Q: What does r2SCAN give for MgCd3HgSe5 (R3m)?
A: The mean atomic volume is 28 Å^3/atom.

Task: estimate the r2SCAN result for Cd$_2$MnS$_3$ (P6$_3$mc) (+2% biaxial strain in the (11-20) plane) (remark: not the ground state).
Answer: mean atomic volume 25 Å^3/atom

Task: estimate the CHGNet 0.3.0 (machine-learned potential) result for LiGaSeS (I2$_1$2$_1$2$_1$).
Answer: mean atomic volume 22 Å^3/atom

Q: What does PBEsol give for Li3Au (Fm-3m)?
A: The mean atomic volume is 15 Å^3/atom.
Experimentally, it has a volume of 15.64 Å³/atom (diffraction).

Task: estimate the SOGGA result for BaCa$_4$Cd (P4/mmm).
Answer: mean atomic volume 39 Å^3/atom

Task: estimate the r2SCAN result for HfZr$_4$Cu (P4/mmm).
Answer: mean atomic volume 21 Å^3/atom

Task: estimate the r2SCAN result for Cs$_2$Li$_3$H$_5$ (C2/m).
Answer: mean atomic volume 17 Å^3/atom

Q: What does GFN1-xTB (tight binding) give for silicon (P2$_1$/m) (at 6 GPa)?
A: The mean atomic volume is 21 Å^3/atom.
When Si (Fd-3m) at ambient pressure is measured, the volume is 20.02 Å³/atom (diffraction).

Q: What does LDA give for Ga$_3$NAs$_2$ (P3m1) (at 1.5 GPa)?
A: The mean atomic volume is 18 Å^3/atom.

Q: What does PBEsol give for ZnPb3Te4 (R3m)?
A: The mean atomic volume is 39 Å^3/atom.

Q: What does r2SCAN give for Ba$_2$HfZrO$_6$ (Fm-3m) (at 10 GPa)?
A: The mean atomic volume is 14 Å^3/atom.

Task: estimate the LDA result for InGa2Te2 (Cm).
Answer: mean atomic volume 25 Å^3/atom

Task: estimate the r2SCAN+SOC result for RhPtAl$_2$ (Pmmm).
Answer: mean atomic volume 14 Å^3/atom

Q: What does r2SCAN+D3(BJ) give for TlIn$_3$H$_4$Se$_4$ (P1)?
A: The mean atomic volume is 25 Å^3/atom.

Q: What does HSE06 give for Mn$_2$Pt$_3$ (I4/mmm) (remark: not the ground state)?
A: The mean atomic volume is 15 Å^3/atom.

Task: estimate the PBEsol result for LuGaNb$_2$O$_8$ (Cm).
Answer: mean atomic volume 14 Å^3/atom

Q: What does PBEsol give for Pb2HfZrO6 (P1) (at 3 GPa)?
A: The mean atomic volume is 14 Å^3/atom.

Q: What does r2SCAN-L give for ZrTiV$_2$Si$_2$ (P4mm)?
A: The mean atomic volume is 15 Å^3/atom.

Task: estimate the LDA result for CsPN2 (Fd-3m).
Answer: mean atomic volume 13 Å^3/atom

Q: What does r2SCAN give for Ta5VC3 (P3m1)?
A: The mean atomic volume is 13 Å^3/atom.

Task: estimate the HSE06 result for NiCu$_2$Sn$_4$ (C2/m) (+1% uniaxial strain along [001]).
Answer: mean atomic volume 19 Å^3/atom

Q: What does LDA give for As$_2$OS$_2$ (Cmc2$_1$) (remark: doubtful: it relaxed to a cell whose proportions differ from the given one's by over 8%)?
A: The mean atomic volume is 18 Å^3/atom.

Task: estimate the rev-vdW-DF2 result for P$_2$Se (P2$_1$/m).
Answer: mean atomic volume 21 Å^3/atom

Q: What does LDA give for r-BN (R3m) (-2% uniaxial strain along [11-20])?
A: The mean atomic volume is 9 Å^3/atom.
Experiment gives unstrained BN (F-43m) a volume of 5.91 Å³/atom (diffraction).